First-principles data

According to N12, copper gold indium telluride (CuAuIn$_2$Te$_4$) [I-4] has a maximum phonon frequency at Γ (simulation cell) of 166.8 cm⁻¹.
According to PET-OMat-S (machine-learned potential), B-V$_2$O$_5$ (+1.5% (010) biaxial strain) has a V/N of 10.9 Å^3/atom. Experimentally, unstrained V2O5 (Pmmn) has a volume of 12.80 Å³/atom (292 K, diffraction).
At the PET-MAD-S 1.6 (machine-learned potential) level, chalcopyrite CuGaS$_2$ (+1.5% (001) biaxial strain) shows a V/N of 18.8 Å^3/atom. In experiments on unstrained CuGaS2 (I-42d), the volume is 18.72 Å³/atom (diffraction).
According to PBEsol+D3(BJ), Zn4SSeTe2 [P3m1, No. 156] has an enthalpy of formation of -0.39 eV/atom.